{"compound": "monoclinic BiBrS", "space_group": "No. 11", "system": "(100) plane strained biaxially by -1.6%", "method": "rVV10", "calculated minimum vertical band gap [eV]": 1.516, "measured": "BiBrS (Pnma): smallest direct gap = 2.03 eV (film, photothermal deflection spectroscopy)"}
{"compound": "trigonal B2GaP3", "space_group": "No. 156", "system": "pressurized to 4 GPa", "method": "evGW@r2SCAN", "calculated minimum vertical band gap [eV]": 2.333}
{"compound": "monoclinic Ca2GeS4Sn", "space_group": "No. 10", "method": "GLLB-SC", "calculated minimum vertical band gap [eV]": 2.177}
{"compound": "rhombohedral AlBGa4N6", "space_group": "No. 146", "system": "pressurized to 8 GPa", "method": "DD-PBE0+SOC", "calculated minimum vertical band gap [eV]": 4.632}
{"compound": "tetragonal BeHg3S4", "space_group": "No. 121", "method": "r2SCANh", "calculated minimum vertical band gap [eV]": 1.369}
{"compound": "monoclinic GeNb2O8Sr", "space_group": "No. 12", "system": "(001) plane strained biaxially by -3%", "method": "hybrid DFT (HSE06)", "calculated minimum vertical band gap [eV]": 5.923, "E(ε) − E(0) [meV atom⁻¹]": 11.00, "average in-plane stress (tensile positive) [GPa]": -3.816}
{"compound": "rhombohedral Al2In5P7", "space_group": "No. 160", "method": "HLE16", "calculated minimum vertical band gap [eV]": 1.675}
{"compound": "hexagonal CsS2Sc", "space_group": "No. 194", "system": "uniaxial strain ∥ [1-100]: -4.5%", "method": "hybrid DFT (HSE06)", "calculated minimum vertical band gap [eV]": 3.302, "E(ε) − E(0) [meV atom⁻¹]": 13.13, "σ (uniaxial, tension positive) [GPa]": -3.606}